According to DFT (LDA), berlinite (AlPO4) [P3121] has a V/N of 13 Å^3/atom. In experiments on it, the volume is 12.88 Å³/atom (298 K, diffraction). At the WC level, CsBr [P63/mmc] shows a Voigt–Reuss–Hill shear modulus of 2.36 GPa, a Hill Young's modulus E<sub>H</sub> of 6.60 GPa, an energy relative to the CsCl-type phase of 67.47 meV atom⁻¹ and a Hill-averaged Poisson ratio of 0.399. In the lab, CsBr (Pm-3m) shows a Young's modulus of 22.7 GPa (polycrystal, 260 K, Hill average computed from single-crystal elastic constants). In the lab, CsBr (cubic, Pm-3m) shows a shear modulus of 8.8 GPa (293 K, polycrystal average from single-crystal data) and a Poisson's ratio of 0.26 (293 K, polycrystal average from single-crystal data). According to PET-OMat-S (machine-learned potential), AgCuCl2 [P3m1] (-1.2% biaxial strain in the (0001) plane) (remark: without LO-TO splitting) has a highest-frequency Γ mode without LO–TO splitting of 250 cm^-1. At the WC level, rhombohedral Na<sub>2</sub>Mn<sub>3</sub>VO<sub>8</sub> [No. 166] shows a total magnetic moment per atom of 0.7 μ_B/atom.